Simulation summary

r2SCANh predicts that ScInAlN₃ (P3m1) (+0.5% biaxial strain in the (0001) plane) has a calculated smallest direct gap of 3.508 eV.
PBE gives Ba₂CaHf₃O₉ (Amm2) (+2.4% uniaxial strain along [100]) a longest distance from Ba to its first shell of neighbours of 3.693 Å and a mean transverse strain of -0.486 %.
GFN1-xTB (tight binding) predicts that WMoSSe₃ (P3m1) (-1% uniaxial strain along [11-20]) has a hole mass (harmonic mean over directions) of 0.723 m_e, an energy relative to the unstrained cell of 0.929 meV/atom and a uniaxial stress, positive in tension of -1.607 GPa.
Experimentally, LaMnSbO (P4/nmm) has an ordered moment of 3.45 μB (for Mn, 1.5 K, neutron powder diffraction). PBE predicts that LaMnSbO (P4/nmm) (remark: not the ground state) has a density of states within about 0.2 eV of the Fermi level of 0.640 states/eV per atom, a spin polarisation near the Fermi level of -9.23 % and a largest spin moment on one atom of 3.440 μB.
RPBE predicts that a sheet of WMoSe3Te (+1.5% uniaxial strain in its plane, at right angles to a shortest lattice vector, other dimensions held) (remark: doubtful) has an electron affinity of 3.94 eV.
Tersoff (force field) predicts that GeSi₇ (P4̄3m) (+2% uniaxial strain along [111]) has a lowest optical phonon at the zone centre (negative if imaginary) of 201.7 cm⁻¹.
MACE-MPA-0 (machine-learned potential) predicts that VNbO₄ (Cmmm) (-4.5% uniaxial strain along [100]) has a volume of 11.3 Å³/atom.
LDA predicts that ZrMoCl₄ (P2/m) (on the lattice of VMoCl4) has a density of states within about 0.2 eV of the Fermi level of 0.322 states/eV per atom.